First-principles data

According to LDA, Hg2Ge [Fm-3m] has a volume per atom of 23.0 A^3/atom.
In the lab, Zr2CS (P63/mmc) at ambient pressure shows a volume of 15.12 Å³/atom (diffraction). At the PBEsol level, Zr2CS MAX phase [P63/mmc] (at 7.5 GPa) shows a volume per atom of 14.5 A^3/atom.